Simulation summary

[LDA] W3MoO12 (space group P4), +1.5% biaxial strain in the (001) plane (remark: doubtful: the gap is so narrow that the bands may be crossed or inverted): calculated band gap = 0.09 eV
[rVV10] thortveitite-type cadmium pyroarsenate: calculated band gap = 1.59 eV
[r2SCAN] orthorhombic PbGeH8 (space group Amm2), at the lattice parameters of PbSnH8: calculated band gap = 0.00 eV
[HSE06@PBE] monoclinic B5AlSb6 (space group Cm): calculated band gap = 0.67 eV
[PBE0] wolframite-type scandium tantalate: calculated band gap = 6.48 eV
[PBE] tetragonal rubidium magnesium indium phosphide (RbMgInP2) (space group P-4m2): calculated band gap = 0.79 eV
[GW (G₀W₀@PBE)] WSSe (space group P-3m1): calculated band gap = 1.13 eV [experiment: WSSe (P3m1): optical gap 1.89 eV (film, 1 layer, 4 K, reflectance contrast and photoluminescence)]
[vdW-DF2] tetragonal intermetallic TiMoRu3Ir3 (space group P4mm), at the lattice parameters of TiMoRu3Ni3: calculated band gap = 0.00 eV